formula	space group	system	measured	method	remark	result
CoCrN2	P63mc	-	-	PBEsol	-	volume 8.3 Å³/atom
K3In2I5	I4/mmm	-	-	PBEsol	-	energy of formation -1.19 eV/atom
CsNa2Au3Br6	C2/m	-	-	PBEsol	-	mean electronic relative permittivity 2.930; long-wavelength refractive index (mean over directions) 1.712
LiZnAs	P63/mmc	-	-	PBEsol	-	elastic Debye temperature 283.1 K
HfSnPtSe3S3	P1	-	-	r2SCAN+rVV10	-	volume 23.7 Å³/atom
Cd2Ge2AsP2Sb	C2	-	-	B3LYP+SOC	-	calculated smallest direct gap 0.645 eV
BaPdZnIn	R3m	in the BaAuZnIn lattice	-	PBEsol	-	lowest optical phonon at the zone centre (negative if imaginary) 55.87 cm⁻¹
Ta2Fe3Ni	R-3m	-	-	EAM (force field)	-	volume 13.0 Å³/atom
ZnSc2In	Cmcm	-	-	r2SCAN	-	energy of formation -0.47 eV/atom
HfTi2Ru	P4/mmm	-	-	rev-vdW-DF2	-	energy of formation -0.38 eV/atom
PdNiSn4	P4/mmm	-	-	vdW-DF3-opt1	-	density of states within about 0.2 eV of the Fermi level 0.449 states/eV per atom
In8P7As	R3m	-	-	r2SCAN	without LO-TO splitting	top optical phonon 336 cm-1
Zr3ScAg4Ga4	C2/m	-	-	r2SCAN	-	mean distance from Sc to its 14 nearest neighbours 3.065 Å; mean distance from Zr to its 14 nearest neighbours 3.046 Å
CsKNa2Se2	P4mm	-	-	PBEsol	-	static permittivity 10.0
BiAuOSe	Cmme	in the YAuOSe lattice	-	PBEsol	-	lowest optical phonon at the zone centre (negative if imaginary) 20.53 cm⁻¹
Mg5Hg2S6Se	Imm2	-	-	PET-OMat-S (machine-learned potential)	-	shear modulus (Hill average) 17.34 GPa; Young's modulus (Hill average) 46.74 GPa; Poisson's ratio (Hill average) 0.348; longitudinal speed of sound in a polycrystal 4.413 km/s; transverse speed of sound in a polycrystal 2.131 km/s; elastic Debye temperature 245.0 K
LiBaBi	P4/nmm	-	-	PBEsol	without LO-TO splitting	top optical phonon 324 cm-1
S	P3221	under uniaxial strain of +1.5% in the [0001] direction, other dimensions fixed	unstrained S (Fddd): highest zone-centre phonon 476.8 cm⁻¹ (vibrational spectroscopy below 20 K)	r2SCAN+D3(BJ)	without LO-TO splitting	top optical phonon 503 cm-1
Ta3AlC2	P63/mmc	at 8 GPa	-	PET-MAD-S 1.6 (machine-learned potential)	without LO-TO splitting	top optical phonon 689 cm-1
KNa2Au3P2	R-3m	[1-100]–[0001] shear strain: +3%	-	HSE06	-	lowest optical phonon at the zone centre (negative if imaginary) 31.87 cm⁻¹
CsSrCO3F	P-6m2	-0.75% isotropic strain within the (11-20) plane	-	PBEsol+D3(BJ)	-	volume 16.6 Å³/atom
Mg2SCl2	R-3m	-	-	r2SCAN+D3(BJ)	-	lattice constant a 3.628 Å; lattice constant c 26.26 Å; density 2.522 g/cm³; mean distance to the nearest neighbour 2.510 Å
Mg2ZnCdTe4	Pm	-	-	r2SCAN	-	mean distance from Cd to its 4 nearest neighbours 2.828 Å; mean distance from Zn to its 4 nearest neighbours 2.685 Å
Al6P2AsSb3	P3m1	-	-	r2SCAN	-	hole mass (harmonic mean over directions) 0.299 m_e